Crystal & Space group & System & Method & Result & measured \\
\hline
Rb2GeSe3 & C2/m & - & HSE & theoretical Eg^dir 2.56 eV; theoretical band gap including spin-orbit coupling 2.44 eV & - \\
Cd4Te3Se & I-42m & - & HSE & theoretical Eg^dir 1.49 eV; theoretical band gap including spin-orbit coupling 1.24 eV & - \\
pyrite-type ruthenium(IV) sulfide & - & - & HSE06 with spin-orbit coupling where it matters, averaged at 300 K, over all directions & average effective mass of holes with the HSE06 hybrid functional 2.34 m₀ & - \\
La8Cu7CrO24 & Pm-3m & - & r²SCAN+U & atomic volume 11.4 Å^3/atom & - \\
GaIrLa2 & Amm2 & - & r²SCAN & G 15 GPa; Young's modulus E 43 GPa & - \\
Hg15Cu32CaO64 & I-4 & - & r²SCAN+U & ΔEf -0.60 eV per atom & - \\
SnTc2Pa & Fm-3m & - & r²SCAN & ρ 12.20 g/cm³; energy relative to the most stable decomposition products 84 meV atom⁻¹; energy of cohesion 5.78 eV per atom; density of states at the Fermi level 0.71 per eV per atom & - \\
Au8NiCs8I15Br8 & P1 & - & r²SCAN+rVV10 & ρ 5.70 g/cm³; energy relative to the most stable decomposition products 61 meV atom⁻¹; energy of cohesion 2.74 eV per atom; density of states at the Fermi level 0.18 per eV per atom & - \\
SnPdS & P2_13 & neutral vacant tin site, Sn-rich & r²SCAN+rVV10 & formation enthalpy 3.51 eV & - \\
Al2Zn3Ag4 & P-1 & - & r²SCAN+rVV10 & bulk modulus K 111 GPa & - \\
Ga4CaO7 & C2/c & - & r²SCAN & atomic volume 13.5 Å^3/atom & volume 13.36 Å³/atom (diffraction) \\
Zr4BN2 & Cmcm & - & r²SCAN & meta-GGA (r2SCAN) adsorption energy for *F -3.308 eV & - \\
potassium chromite & P6_3/mmc & - & r²SCAN+U & ρ 4.27 g/cm³; energy relative to the most stable decomposition products -68 meV atom⁻¹ & - \\
VNbC & P3m1 & - & r²SCAN & G 81 GPa; Young's modulus E 217 GPa & - \\
LiNbO3-type ZnSnO3 & R3c & - & HSE & theoretical Eg^dir 3.15 eV; theoretical band gap including spin-orbit coupling 3.14 eV & band gap 3.4 eV \\
AlLa & Cmcm & - & r²SCAN & degree of current spin polarization (negative when minority-spin dominated) 0.00 %; minimum plasma frequency over all directions 1.92 eV; free-carrier plasma frequency along the direction where it is highest 2.99 eV; ρ0λ 35.6 10⁻¹⁶ Ω m²; best-axis ρλ product 26.0 10⁻¹⁶ Ω m²; worst-axis ρλ product 55.2 10⁻¹⁶ Ω m² & - \\